Simulation summary

PBEsol predicts that CdTaN2 in P4/mmm has a softest optical mode frequency at q = 0 (negative if unstable) of -366.9 cm⁻¹.
HSE06 predicts that CsRbLi2TiSe4 in P2 has a V/N of 30.2 Å^3/atom.
WC gives YRuAl in #189 a calculated band-gap energy of 0.00 eV.
HISS predicts that Sc₂SeP in #166 has a DOS within ~0.2 eV of EF of 0.303 states/eV per atom and an average Fermi velocity of 6.965 10⁵ m/s.
PBEsol+DMFT gives Mn2FeB2 in Cmmm a largest long-lived d-shell local moment in the paramagnetic state of 1.798 μB and a largest instantaneous d-shell magnetic moment of 2.346 μB.
WC gives RbKSeS in P3m1 a V/N of 33.5 Å^3/atom.
HSE06 gives CsRbPb₂I₆ in #31 a calculated band-gap energy of 3.14 eV.
As measured, NiSi2 (Fm-3m) has a volume of 13.17 Å³/atom (diffraction). r2SCAN predicts that CaF2-type NiSi₂ has a V/N of 13.0 Å^3/atom.